Computed values

ZnGeN2 in R3m, rhombohedral; DFT-PBEsol; calculated band gap 0.00 eV; vs lab value: ZnGeN2 (Pna21): band gap = 3.2 eV
rorisite (CaFCl) in P4/nmm, -1.5% biaxial strain in the (001) plane; optB88-vdW; calculated band gap 5.81 eV
NbVC2 in P-6m2, hexagonal; optB88-vdW; calculated band gap 0.00 eV
SnO2 in I-42d, tetragonal; PBE0@PBE; calculated band gap 4.68 eV; vs lab value: SnO2 (rutile, P42/mnm): band gap = 3.8 eV (powder, UV-vis-NIR diffuse reflectance)
B3P2N in Imm2, orthorhombic; HSE06@PBE; calculated band gap 1.47 eV
ScInAlN3 in P3m1, trigonal, +1% [0001] uniaxial strain; HSE03; calculated band gap 2.65 eV
GaAlPSb in Pmm2, orthorhombic, -2.4% [010] uniaxial strain; DFT-HSE06; calculated band gap 0.80 eV
WRu2Ag in Fm-3m, cubic; DFT-PBEsol; calculated band gap 0.00 eV
antifluorite Rb2S in Fm-3m, cubic; HSE06@PBE; calculated band gap 3.00 eV
CaZn2P2 in P-3m1, trigonal; LDA (VWN); calculated band gap 0.68 eV
PbF2 in Fm-3m, cubic; HSE06@PBE; calculated band gap 5.66 eV; vs lab value: band gap = 5.0 eV (CaF2 type, approximate)
YSF in R-3m; PBE0@PBE; calculated band gap 5.04 eV
GaP; GW (G0W0@LDA); calculated band gap 2.23 eV; vs lab value: band gap = 2.2 eV (zincblende, 300 K)
W2RuCu in I4/mmm, tetragonal, keeping the Ta2RuCu lattice; WC; calculated band gap 0.00 eV
CaPd2P2 in I4/mmm; optB88-vdW; calculated band gap 0.00 eV; vs lab value: band gap = 0 eV (ThCr2Si2 type, a metal, no gap)
AlBP2 in R3m, rhombohedral, -2% [11-20] uniaxial strain; rev-vdW-DF2; calculated band gap 0.15 eV
TiNbAlC in P-6m2; DFT-r2SCAN; calculated band gap 0.00 eV
AlBN2 in P-4m2, tetragonal, sheared by +4.5% between the [001] and [100] axes; DFT-r2SCAN; calculated band gap 3.14 eV
BAsO4 in I-4, tetragonal, keeping the BPO4 lattice; PBE0@PBE; calculated band gap 7.24 eV
rock-salt RbBr; HSE06@PBE; calculated band gap 5.47 eV; vs lab value: optical gap = 6.6 eV (lowest absorption peak)
purple gold (AuAl2), external pressure of 5 GPa; DFT-PBEsol; calculated band gap 0.00 eV; vs lab value: AuAl2 (Fm-3m) at ambient pressure: band gap = 0 eV (a metal, no gap)
InGaN2 in R3m; revPBE; calculated band gap 0.29 eV; vs lab value: In0.5Ga0.5N (alloy, wurtzite, P63mc): band gap = 1.75 eV (film, 295 K, optical absorption)
B1 BaSe; DFT-HSE06; calculated band gap 2.80 eV; vs lab value: band gap = 3.42 eV (NaCl type, single crystal, 2 K, indirect, X conduction band to Gamma valence band)
Ga2PSb in I-42d, tetragonal, keeping the Ga2PAs lattice; DFT-HSE06; calculated band gap 1.58 eV